Relaxed structures from a DFT study of Ni on Al's site in AlN (P63mc)

They can include metastable forms and reference structures, such as a clean host or a free molecule. Learned potentials proposed many of the starting structures, and made any amorphous part.

A periodic cell (Al31N32Ni, charge -3), relaxed in DD-RSH-CAM with forces of up to 0.11 eV/Å left:
64
Lattice="7.7677 2.6908 -4.9791 -1.5535 8.0724 -4.9791 7.7677 2.6908 4.9791" pbc="T T T"
N 4.644 9.845 -8.034
N 7.782 9.824 -8.03
Al 3.096 8.974 -7.425
Al 6.209 8.952 -7.44
N 7.738 6.573 -5.821
N 4.637 6.29 -5.558
N 9.346 8.943 -5.53
N 3.1 8.975 -5.527
N 6.182 8.987 -5.539
N 10.892 11.633 -5.539
Al 4.712 4.483 -4.966
Al 6.248 7.121 -4.96
Al -0.002 7.203 -4.965
Al 3.091 7.18 -4.958
Al 7.777 9.825 -4.957
Al 10.869 9.851 -4.955
Al 12.44 12.595 -4.965
Al 9.254 7.061 -4.932
Al 4.641 9.863 -4.939
Ni 7.773 4.826 -4.729
N 1.586 4.483 -3.139
N 4.657 4.481 -3.055
N 3.099 7.17 -3.056
N 12.426 7.193 -3.072
N 4.659 9.863 -3.056
N 7.764 9.855 -3.07
N 10.866 9.884 -3.054
N 13.933 9.878 -3.141
N 10.89 4.477 -3.033
N 6.18 7.208 -3.033
N 9.363 7.222 -3.005
N 7.77 4.363 -2.696
Al 7.78 6.208 -2.592
Al 3.099 3.589 -2.482
Al 1.555 6.232 -2.452
Al 4.661 6.272 -2.478
Al 10.887 6.285 -2.461
Al 3.118 8.967 -2.453
Al 6.213 8.983 -2.466
Al 9.319 8.987 -2.451
Al 12.422 8.977 -2.477
Al 9.342 3.544 -2.437
Al 6.197 3.554 -2.438
N 1.664 0.817 -0.634
N 3.11 3.589 -0.59
N 13.887 6.223 -0.62
N 4.652 6.27 -0.585
N 7.768 6.3 -0.594
N 10.885 6.266 -0.573
N 6.215 8.979 -0.575
N 9.323 8.964 -0.565
N 9.385 3.541 -0.533
N 6.156 3.561 -0.534
Al 7.771 4.464 -0.106
Al 3.032 1.799 0.029
Al 4.637 4.479 0.022
Al 10.899 4.478 0.026
Al 6.211 7.181 -0.036
Al 9.333 7.17 -0.036
N 7.767 4.479 1.831
N 10.886 4.492 1.912
Al 7.76 6.293 2.381
Al 6.232 3.605 2.529
Al 9.304 3.597 2.522

A periodic cell (Al31N32Ni, charge +1, net moment 4 μB), relaxed in DD-RSH-CAM:
64
Lattice="7.7677 2.6908 -4.9791 -1.5535 8.0724 -4.9791 7.7677 2.6908 4.9791" pbc="T T T"
N 4.658 9.866 -8.046
N 7.768 9.866 -8.046
Al 3.106 8.973 -7.471
Al 6.213 8.97 -7.465
N 4.659 6.277 -5.555
N 7.767 6.316 -5.577
N 3.111 8.97 -5.556
N 6.215 8.971 -5.56
N 9.323 8.971 -5.557
N 10.873 11.655 -5.554
Al 4.652 4.485 -4.972
Ni 7.764 4.486 -4.984
Al -0.002 7.169 -4.973
Al 3.106 7.177 -4.982
Al 6.21 7.181 -4.972
Al 9.323 7.178 -4.974
Al 4.665 9.868 -4.976
Al 7.764 9.867 -4.976
Al 10.873 9.864 -4.982
Al 12.429 12.552 -4.974
N 1.554 4.487 -3.073
N 4.656 4.485 -3.062
N 10.875 4.485 -3.064
N 3.106 7.176 -3.065
N 6.211 7.176 -3.066
N 9.32 7.178 -3.069
N 12.419 7.178 -3.065
N 4.658 9.865 -3.069
N 7.765 9.866 -3.07
N 10.872 9.867 -3.064
N 13.977 9.869 -3.07
N 7.765 4.485 -3.039
Al 3.102 3.588 -2.487
Al 6.211 3.586 -2.48
Al 9.321 3.586 -2.48
Al 1.55 6.276 -2.49
Al 4.663 6.278 -2.489
Al 7.767 6.282 -2.481
Al 10.869 6.279 -2.484
Al 3.108 8.972 -2.491
Al 6.212 8.969 -2.488
Al 9.314 8.968 -2.49
Al 12.431 8.97 -2.489
N 1.587 0.878 -0.592
N 3.11 3.588 -0.576
N 6.21 3.585 -0.576
N 9.324 3.585 -0.575
N 4.66 6.277 -0.576
N 7.766 6.279 -0.578
N 10.87 6.277 -0.575
N 13.946 6.259 -0.594
N 6.214 8.968 -0.58
N 9.325 8.969 -0.578
Al 3.111 1.797 0.005
Al 4.662 4.483 0.005
Al 7.765 4.485 0.001
Al 10.871 4.485 0
Al 6.216 7.177 0.004
Al 9.315 7.174 0.001
N 7.765 4.485 1.909
N 10.876 4.487 1.91
Al 6.211 3.589 2.483
Al 9.319 3.588 2.485
Al 7.766 6.279 2.483

A periodic cell (Al31N32Ni, charge +1, net moment 2 μB), relaxed in DD-RSH-CAM with forces of up to 0.14 eV/Å left:
64
Lattice="7.7677 2.6908 -4.9791 -1.5535 8.0724 -4.9791 7.7677 2.6908 4.9791" pbc="T T T"
N 4.655 9.856 -8.052
N 7.769 9.855 -8.05
Al 6.213 8.966 -7.457
N 4.657 6.281 -5.564
N 3.109 8.97 -5.565
N 6.213 8.97 -5.559
N 9.319 8.969 -5.566
N 10.873 11.661 -5.567
N 7.766 6.302 -5.545
Ni 7.765 4.485 -5.056
Al 4.638 4.5 -4.967
Al 3.101 7.176 -4.973
Al 6.189 7.187 -4.965
Al 9.341 7.19 -4.965
Al 4.66 9.862 -4.978
Al 7.767 9.859 -4.975
Al 10.871 9.868 -4.973
Al 12.425 12.532 -4.965
N 1.542 4.478 -3.073
N 4.646 4.487 -3.074
N 10.884 4.488 -3.072
N 3.105 7.176 -3.077
N 6.204 7.187 -3.071
N 9.326 7.184 -3.072
N 12.43 7.174 -3.075
N 4.66 9.877 -3.075
N 7.766 9.87 -3.07
N 10.876 9.865 -3.079
N 13.982 9.866 -3.072
N 7.767 4.484 -2.988
Al 6.142 3.547 -2.483
Al 9.392 3.546 -2.479
Al 3.095 3.585 -2.483
Al 1.562 6.271 -2.483
Al 4.653 6.282 -2.478
Al 10.878 6.28 -2.48
Al 7.766 6.36 -2.483
Al 3.117 8.965 -2.484
Al 6.209 8.982 -2.481
Al 9.33 8.981 -2.483
Al 12.425 8.969 -2.485
Al 10.867 11.647 -2.483
N 1.573 0.885 -0.566
N 3.108 3.587 -0.583
N 6.22 3.593 -0.593
N 9.316 3.59 -0.59
N 4.657 6.28 -0.584
N 7.766 6.271 -0.593
N 10.874 6.277 -0.583
N 13.961 6.268 -0.568
N 6.215 8.967 -0.581
N 9.319 8.964 -0.586
Al 3.129 1.804 0.014
Al 4.655 4.495 0.002
Al 7.768 4.484 0.01
Al 10.881 4.488 0.005
Al 6.202 7.173 0.004
Al 9.327 7.175 0.002
Al 7.77 9.841 0.015
N 7.766 4.486 1.916
N 10.868 4.483 1.908
Al 6.207 3.589 2.48
Al 9.324 3.585 2.481
Al 7.762 6.283 2.481
